1. In2BP3O12 (P63/m, No. 176): B3LYP computed bandgap 6.10 eV
2. Ba2EuSbO6 (Fm-3m, No. 225): r2SCANh computed bandgap 2.56 eV
3. skutterudite RhSb3: revPBE+D3 computed bandgap 0.00 eV
4. tetragonal BiOI (P4/nmm), on the r2SCAN+rVV10 structure: r2SCAN0 computed bandgap 3.22 eV; vs experiment: band gap = 1.9 eV (tetragonal, powder, UV-vis diffuse reflectance)
5. Cd4As2Br3 (Pa-3, No. 205): HSE06+D3 computed bandgap 1.90 eV
6. sodium indium selenide (NaInSe2) (R-3m, No. 166), at the r2SCAN geometry: TASK computed bandgap 2.26 eV
7. mercury indium sulfide (HgIn2S4) (Fd-3m, No. 227): LDA computed bandgap 0.47 eV; vs experiment: band gap = 2.0 eV (spinel)
8. ScF3 (Pm-3m): HSEsol computed bandgap 8.85 eV
9. wurtzite CdSe (P63mc, No. 186), using the r2SCAN-rVV10 relaxed structure: G₀W₀@r2SCAN, plus r2SCAN's shift by spin-orbit coupling computed bandgap 1.70 eV; vs experiment: band gap = 1.74 eV (hexagonal)
10. K3B6O10Cl (R3m, No. 160): HSE06 computed bandgap 6.91 eV
11. SbF3 (Ama2, No. 40): optB88-vdW computed bandgap 4.62 eV; vs experiment: optical gap = 4.3 eV (UV-vis-NIR absorption edge)
12. SbSeI (Pnma, No. 62): HSE06+D3 computed bandgap 1.97 eV; vs experiment: band gap = 1.7 eV (powder, diffuse reflectance)
13. KCu4AsS4 (P21, No. 4), at the r2SCAN geometry: LC-ωPBE computed bandgap 6.83 eV
14. Eu2ZnGe2OS6 (P-421m), on the r2SCAN structure: LC-ωPBE computed bandgap 7.02 eV; vs experiment: band gap = 2.35 eV (powder, diffuse reflectance)
15. potassium zinc tin selenide (K2ZnSn2Se6) (P4/ncc, No. 130): r2SCANh computed bandgap 2.58 eV; vs experiment: K2ZnSn2Se6 (tetragonal): band gap = 1.71 eV
16. lime (CaO): SCAN computed bandgap 4.18 eV; vs experiment: band gap = 6.9 eV (rocksalt)